r2SCAN run on Au3Cu (space group Pm-3m) finished: lattice parameter along the a axis = 4.011 Å; vs experiment: a = 3.985 Å (cP4)
PBEsol run on Mg3V2O8 (space group Cmce) finished: lattice parameter along the a axis = 6.042 Å, b-axis length = 11.43 Å, c-axis length = 8.301 Å; vs experiment: a = 6.061, b = 11.44, c = 8.312 Å (powder XRD, on the paper's own axes)